DFT results

According to PBEsol, Si3Ge2C7 in Cm has an energy of formation of 0.57 eV per atom. Measurements on BP (F-43m) find a formation enthalpy of -115 kJ/mol (give or take 0.024, from β-rhombohedral boron and white phosphorus, at 298 K, by fluorine combustion calorimetry). At the PBE+D3(BJ) level, zinc-blende boron monophosphide (remark: doubtful: it includes the strain energy of another functional's geometry) shows an energy of formation of -0.46 eV per atom. According to SevenNet-l3i5 (machine-learned potential), rhombohedral Ca2NBr (calcium nitride bromide) in R-3m has an energy of formation of -1.47 eV per atom. According to PET-OMat-S (machine-learned potential), a free-standing 2D crystal of MoW3Te8 has an energy of formation of -0.14 eV per atom. At the MACE-MPA-0+D3(BJ) (machine-learned potential) level, monoclinic Hg2TeO4 in P2/c shows an energy of formation of -0.71 eV per atom. At the WC level, monoclinic Hf2TiS6 in C2/m (remark: doubtful: it includes the strain energy of another functional's geometry) shows an energy of formation of -1.51 eV per atom. At the MS2 level, 1T-HfS2 in P-3m1 (remark: doubtful: it includes the strain energy of another functional's geometry) shows an energy of formation of -1.67 eV per atom. At the PET-OMat-S+D3(BJ) (machine-learned potential) level, monoclinic InGaSe2 in Pm shows an energy of formation of -0.51 eV per atom.